β-Co / LDA / cell volume per atom 10.1 Å³ per atom; vs measured: volume = 11.13 Å³/atom (diffraction)
hexagonal ZnCuRhY3Mg3 [P-62c, hexagonal] / PET-OMat-S (machine-learned potential) / formation energy per atom -0.38 eV/atom
TiNiAl6 [C2] / r²SCAN / electronic density of states near the Fermi level (within about 0.4 eV) 0.386 states/eV per atom
tetragonal CdGeAs2 [P-4m2, tetragonal], on the lattice of ZnGeAs2 / HSE06 / calculated electronic band gap 0.00 eV; vs measured: unstrained CdGeAs2 (I-42d): band gap = 0.57 eV
hexagonal Al2CaAs2 [P6_3/mmc, hexagonal] / PBEsol / bulk modulus K 62 GPa
SrCuGe3 [I4mm] / HSE06 / cell volume per atom 20.2 Å³ per atom
tetragonal Ga2Fe5Si [I4/mmm, tetragonal] / r²SCAN / electronic density of states near the Fermi level (within about 0.2 eV) 0.961 states/eV per atom / spin polarization ratio near the Fermi energy -50.76 % / highest spin magnetic moment among all atomic sites 2.561 μ_B
tetragonal ordered Cd0.25Zn0.75O [P-4m2, tetragonal], -0.75% biaxial strain in the (001) plane / PBEsol / strain energy Es 0.391 meV atom⁻¹ / ⟨σ∥⟩ (tension positive) -0.615 GPa
Na2PtC6N6 [P-31m], +0.5% biaxial strain in the (0001) plane / HSE06 / calculated smallest direct gap 7.285 eV / strain energy Es -0.006 meV atom⁻¹ / ⟨σ∥⟩ (tension positive) 0.107 GPa
monoclinic HgAg2SiSe3Te [Cm, monoclinic], -1.5% biaxial strain in the (010) plane / HSE06 / longest Se–neighbour distance in the first coordination sphere 2.794 angstrom / lattice strain Δd/d0 of the (010) planes 1.657 %
orthorhombic Zr4C2NO [Imma, orthorhombic] / BEEF-vdW / electronic density of states near the Fermi level (within about 0.4 eV) 0.278 states/eV per atom
orthorhombic Ag2V [Immm, orthorhombic] / PBEsol (remark: not the ground state; doubtful) / D_calc 9.628 g/cm3 / ⟨dNN⟩ 2.682 angstrom / a-axis lattice constant 2.682 angstrom / lattice parameter b 4.157 angstrom / c 8.251 angstrom / mean distance between the silver site and the 12 closest atoms 2.793 angstrom
rhombohedral Mo3NbHf2 [R-3m, rhombohedral], +2% biaxial strain in the (0001) plane / PBEsol+D3(BJ) / electronic density of states near the Fermi level (within about 0.2 eV) 0.589 states/eV per atom / strain energy Es 14.29 meV atom⁻¹ / ⟨σ∥⟩ (tension positive) 6.383 GPa
triclinic ordered AgCd0.5Zn1.5GaS4 [P1, triclinic], at 6 GPa / r²SCAN / directionally averaged hole effective mass (harmonic mean) 0.563 m_0
hexagonal Co3SmB2 [P6/mmm, hexagonal] / r²SCAN (remark: doubtful) / formation energy per atom -0.28 eV/atom
Ni2Ge3Si [Aem2], at 6 GPa / PBEsol / cell volume per atom 13.7 Å³ per atom
tetragonal YGe3 [I4/mmm, tetragonal] / MACE-MPA-0 (machine-learned potential) / formation energy per atom -0.39 eV/atom
orthorhombic Ge4SiC3 [Pmm2, orthorhombic], at 2 GPa / GFN1-xTB (tight binding) / cell volume per atom 19.0 Å³ per atom
tetragonal Ba3GeTe4 [P4/mmm, tetragonal] / PBEsol (remark: without LO-TO splitting) / ω_max(Γ) 147 cm-1
hexagonal SnIn2N [P6_3/mmc, hexagonal] / WC / electronic density of states near the Fermi level (within about 0.2 eV) 0.449 states/eV per atom
tetragonal Al2Ir2FeMnHf2 [P-4m2, tetragonal] / SCAN+rVV10 (remark: doubtful: it includes the strain energy of another functional's geometry) / formation energy per atom -0.81 eV/atom
orthorhombic AlB2N2P [Imm2, orthorhombic] / MS2 (remark: doubtful: it includes the strain energy of another functional's geometry) / formation energy per atom -0.62 eV/atom
orthorhombic CrMgO3 [Cmcm, orthorhombic] / r²SCAN / formation energy per atom -2.34 eV/atom
hexagonal AlCr2Ta2C3 [P6_3/mmc, hexagonal] / PBEsol / D_calc 9.771 g/cm3 / ⟨dNN⟩ 2.148 angstrom / a-axis lattice constant 3.026 angstrom / c 22.68 angstrom / mean distance between the tantalum site and the 6 closest atoms 2.205 angstrom